First-principles data

Formula; Space group; System; Theory; Remark; Result; observed
rock salt germanium carbide; #225; -; WC; -; "density of states within about 0.2 eV of the Fermi level 0.424 states/eV per atom; mean Fermi velocity 7.171 10⁵ m/s"; -
ordered WS0.25Se1.75; #6; Se-site P (site 2 of 7), 1 in 14; r²SCAN+D3(BJ); -; "lattice constant a 5.688 Å; lattice constant b 3.285 Å; lattice constant c 12.83 Å; mean distance from the doped site to its 3 nearest neighbours 2.396 Å; change in volume per atom -1.104 %"; -
Ti2GeO6; #5; -; SCAN; -; calculated band gap 4.21 eV; -
NiAs2; -; (001) film, about 9 Å thick; DFT-PBEsol; -; work function 4.87 eV; -
tungsten disulphide; #194; -; PBE+D3(BJ); -; hole mass (harmonic mean over directions) 0.628 m_e; WS2 (single layer, P63/mmc): hole mass 0.39 m_e (monolayer, film, 300 K, parabolic fit of ARPES bands)
Zn6Se3TeS2; #3; -; r²SCAN+D3(BJ)-ATM; -; "calculated widest gap near the Fermi level 1.054 eV; calculated gap between filled and empty levels 1.054 eV"; -
W3S5Se; #8; 2D slab, 2 layers; HSE06@PBE; -; calculated smallest direct gap 2.024 eV; -
Hg2ZnSeTe2; Imm2; -; Stillinger-Weber (force field); -; "shear modulus (Hill average) 17.23 GPa; Young's modulus (Hill average) 46.25 GPa; Poisson's ratio (Hill average) 0.342; longitudinal speed of sound in a polycrystal 3.109 km/s; transverse speed of sound in a polycrystal 1.523 km/s; elastic Debye temperature 164.2 K"; -
wurtzite boron phosphide(10-10) slab; -; 8.3 Å film; rSCAN; -; electron affinity 4.48 eV; -
disilicon carbide; #44; -; DFT-PBEsol; -; calculated band gap 0.00 eV; -
BaHfTe3; Pnma; -; DFT-PBEsol; -; formation energy -1.15 eV/atom; -
RuCo; P-3m1; (10-10) surface, 9.2 Å film; DFT-PBEsol; doubtful: it includes the strain energy of another functional's geometry; surface energy 2.94 J/m2; -
ordered AlIn0.5Ga1.5AsN2; #1; -; HSE06@PBE; -; calculated band gap 2.14 eV; -
Ti2NbN3; I4/mmm; W substituting for Nb, 1 in 5; MACE-MPA-0 (machine-learned potential); -; substitution energy 1.55 eV; -
fcc lithium metal; -; -; DFT-PBE; -; "density of states within about 0.4 eV of the Fermi level 0.486 states/eV per atom; Drude plasma energy (mean over directions) 6.659 eV; resistivity times mean free path, ρλ (mean over directions) 9.400 10⁻¹⁶ Ω m²"; Li (Im-3m): plasma energy 6.4 eV (Drude fit to optical data)
antimony triselenide; #62; -; PBE+D3; doubtful: it includes the strain energy of another functional's geometry; formation energy -0.24 eV/atom; formation enthalpy -128.7 kJ/mol (298.15 K)
ordered Mg0.5Zn0.5O; #115; Zn-site Mn, 1 in 8; DFT (LDA); -; "net spin moment of the cell 5.001 μB; largest spin moment on one atom 4.197 μB"; -
B1 yttrium mononitride(0 0 1) slab; -; 14.6 Å film; BLYP; doubtful: it includes the strain energy of another functional's geometry; surface energy 0.85 J/m2; -
TiNb3Ru6Al2(10-10) slab; #164; 3.8 Å film; PET-OMat-S (machine-learned potential); -; surface energy 2.56 J/m2; -
2H-SiC; P63mc; neutral Si-on-C antisite, 48-atom cell; revTPSS; -; "calculated widest gap near the Fermi level 1.637 eV; calculated gap between filled and empty levels 1.637 eV"; undoped SiC (2H, P63mc): band gap 3.3 eV (298 K, indirect, approximate)
HfCl4; P2/c; -; HSEsol; -; calculated band gap 5.16 eV; -
W5Mo2; #12; -; DFT-PBEsol; -; "lattice constant a 18.09 Å; lattice constant b 4.446 Å; lattice constant c 2.724 Å; density 16.93 g/cm³; mean distance to the nearest neighbour 2.722 Å; β of the conventional cell 95.76 °"; -
alpha-PbO2-type stannic oxide(0 0 1) slab; -; 7.9 Å film; HSE06@PBE; -; calculated band gap 1.93 eV; SnO2 (Pbcn): band gap 3.74 eV (film, optical transmission)
SrMg4Ti; P-6m2; -; DFT (LDA); doubtful; density of states within about 0.4 eV of the Fermi level 0.941 states/eV per atom; -
ordered In0.75Ga0.25P0.25Sb0.75; #25; -; DFT-PBEsol; -; volume 30.6 Å³/atom; -
wurtzite gallium(III) nitride; -; Ga-site Si, 12.5% Si; DFT-PBEsol; -; "calculated widest gap near the Fermi level 1.952 eV; calculated gap between filled and empty levels 0.000 eV"; undoped GaN (2H, P63mc): band gap 3.4 eV
ordered Ge0.375Si0.625; #160; Si-site As (site 3 of 5), 1 in 20; DFT-PBEsol; -; "lattice constant a 3.917 Å; lattice constant c 38.23 Å; mean distance from the doped site to its 4 nearest neighbours 2.474 Å; change in volume per atom 0.265 %"; -
In2O3; Pbcn; N substituting for O (site 1 of 2), 1 in 24; DFT (r2SCAN); -; "net spin moment of the cell 1 μB; largest spin moment on one atom 0.671 μB"; -
rhodium sesquioxide(0001) slab; #167; 9.4 Å film; DFT-PBE; -; electron affinity 4.54 eV; -
chalcopyrite silver indium diselenide(1 1 0) slab; -; 10.9 Å film; hybrid DFT (HSE06); -; electron affinity 4.48 eV; -
hafnia; -; neutral O vacancy in a sheet, 36-atom cell; DFT-PBE; doubtful; electron affinity 3.39 eV; -
ordered Sn0.5Ge0.5STe0.5Se0.5; -; 2D slab; rev-vdW-DF2; doubtful; work function 5.66 eV; -